With HSE06, we obtain for Ge5Si3Sn2 [No. 160] a computed E_gap of 0.28 eV. With PBEsol, we obtain for HgSe2Te2Zn3 [No. 160] (-1% strain applied along the [1-100] axis) a lowest Γ-point phonon frequency excluding acoustic modes (imaginary reported as negative) of 19.37 cm-1. With r2SCAN, we obtain for Ga2AlAs3 [I-4m2] (-1% biaxial strain in the (001) plane) a V/N of 22.5 Å³ per atom. With SevenNet-0 (machine-learned potential), we obtain for VIrMn [P63/mmc] a B0 of 203 GPa. Calculations on strontium silver copper germanide (SrAgCuGe2) [No. 119] with rMS-RPBEl yield a V/N of 20.3 Å³ per atom. Calculations on intermetallic MgIr2Sn2 [No. 164] with PET-OMat-S (machine-learned potential) yield a B0 of 118 GPa. With HSE06, we obtain for lanthanum scandium indium oxide (LaScIn2O6) [No. 148] a B0 of 130 GPa. With r2SCAN+D3(BJ)-ATM, we obtain for LuTi2Ga4 [I4/mmm] (+3.6% uniaxial strain along [001], other dimensions held) a N(E) within ~0.2 eV of EF of 0.754 states/eV per atom, a strain energy Es of 11.46 meV atom⁻¹ and an applied uniaxial stress (σ > 0 for tension) of 5.842 GPa. Calculations on herzenbergite (SSn) (-2% strain applied along the [001] axis) with HSE06 yield a computed E_gap of 1.37 eV. Experimentally, unstrained SSn (Pnma) has a band gap of 1.08 eV (300 K, optical absorption). Calculations on intermetallic Sc3ZnAl2 [No. 123] (ε_biax = -1.5% in the (110) plane) with MACE-MPA-0 (machine-learned potential) yield a strain energy Es of 5.009 meV atom⁻¹ and a ⟨σ∥⟩ (tension positive) of -2.851 GPa. Calculations on intermetallic LiPtGa [No. 194] (constrained to the ZrPtGa lattice) with HSE06 yield a N(E) within ~0.2 eV of EF of 0.301 states/eV per atom. Calculations on delafossite AgAlO2 [No. 166] (ε_biax = +1% in the (0001) plane) with PET-OMat-S+D3(BJ) (machine-learned potential) yield a V/N of 11.2 Å³ per atom. As measured, unstrained AgAlO2 (P63/mmc) has a volume of 11.09 Å³/atom (diffraction). Calculations on Ge2Si2TiV [No. 22] with PBEsol yield an E_form of -0.48 eV atom⁻¹. Calculations on Ag2Al2O3S [No. 7] with MACE-MPA-0 (machine-learned potential) yield a B0 of 73 GPa. With PET-MAD-S 1.6 (machine-learned potential), we obtain for intermetallic TaRh7 [No. 225] an E_form of -0.29 eV atom⁻¹. With PBEsol, we obtain for AgAuCuTe4V [No. 16] a V/N of 27.9 Å³ per atom. With HISS+SOC, we obtain for intermetallic CaMg3Au4 [No. 123] a computed E_gap of 0.00 eV. With LDA, we obtain for B2 VRu [Pm-3m] (+2% biaxial strain in the (110) plane) a N(E) within ~0.2 eV of EF of 1.749 states/eV per atom and an average electron speed at the Fermi level of 2.821 10⁵ m/s. Calculations on Pd2GeSi [Pmc21] (on the lattice of Ni2GeSi) with HSE06 yield a N(E) within ~0.2 eV of EF of 0.193 states/eV per atom. Calculations on nickel zinc antimonide (Ni4ZnSb) [No. 12] with PBEsol yield a B0 of 181 GPa. Calculations on S4TeZn5 [No. 156] with GW (G₀W₀@r2SCAN) yield a computed minimum vertical band gap of 1.445 eV. Calculations on rubidium palladium copper fluoride (Rb2PdCuF6) [No. 225] (constrained to the Rb2PdAgF6 lattice) with PBEsol yield a spin polarization near the Fermi level of 36.22 % and a maximum atom-resolved spin moment of 0.803 μ_B. With PBEsol, we obtain for Al7As4P2Sb [No. 160] (remark: doubtful: the gap is so narrow that the bands may be inverted) an electron band mass of 0.32 m0. Calculations on GaAl2BP4 [Pmm2] with PET-OMat-S (machine-learned potential) yield a V/N of 18.3 Å³ per atom.